| crystal | symmetry | method | volume [Å³/atom] | experiment |
|---|---|---|---|---|
| BC$_6$ | R-3m, No. 166 | DFT (r2SCAN) | 5.9 | - |
| Ca$_3$MgN | P2$_1$/m, No. 11 | DFT (r2SCAN) | 26.1 | - |
| BaLaDyMgS$_5$ | Cmc2$_1$, No. 36 | DFT-PBE | 24.7 | - |
| KCrF5 | Immm | r2SCAN+U | 14.7 | - |
| NaGdZnS$_3$ | Cmcm, No. 63 | DFT-PBE | 23.4 | - |
| 1T-ZrSe$_2$ | P-3m1, No. 164 | r2SCAN+rVV10 | 25.6 | - |
| BiSc2Se3I3 | P21/m | r2SCAN+D4 | 33.5 | - |
| Li4RhO4 | P42/mnm | DFT (r2SCAN) | 10.9 | - |
| LiMn$_2$F$_6$ | P2$_1$/c, No. 14 | DFT-PBE | 12.0 | - |
| KCaYSe$_3$ | P2$_1$/m, No. 11 | r2SCAN+rVV10 | 27.8 | - |
| Nb$_5$B$_2$P | I4/mcm, No. 140 | DFT (r2SCAN) | 13.9 | - |
| gamma-CuBr | F-43m | DFT-PBE | 23.4 | volume = 23.09 Å³/atom (diffraction) |
| Hf$_2$SnO$_6$ | P2/c, No. 13 | DFT (r2SCAN) | 11.4 | - |
| VRh$_2$Zn | Fm-3m, No. 225 | DFT-PBE | 13.7 | - |
| NaPbFe2O6 | P312 | DFT (r2SCAN) | 14.0 | - |
| orthorhombic CoSe$_2$ | - | DFT (r2SCAN) | 17.4 | CoSe2 (Pa-3): volume = 16.76 Å³/atom (diffraction) |
| half-Heusler ScAuSn | - | DFT-PBE | 23.0 | volume = 22.04 Å³/atom (diffraction) |
| V3B4 | Immm | DFT-PBE | 8.5 | volume = 8.52 Å³/atom (diffraction) |
| Cs$_2$CoVCl$_6$ | P-3m1, No. 164 | DFT (r2SCAN) | 27.1 | - |
| Na2PtS2 | Immm | DFT (r2SCAN) | 19.9 | - |
| LaMgAs | P6$_3$/mmc, No. 194 | DFT-PBE | 24.9 | - |
| Mn$_2$Ni$_3$Ge$_3$ | P6$_3$/mcm, No. 193 | DFT (r2SCAN) | 13.9 | - |
| La$_4$Fe$_3$RuO$_{12}$ | P-1, No. 2 | r2SCAN+U | 12.3 | - |
| ThPdSn | R3m, No. 160 | DFT (r2SCAN) | 25.1 | - |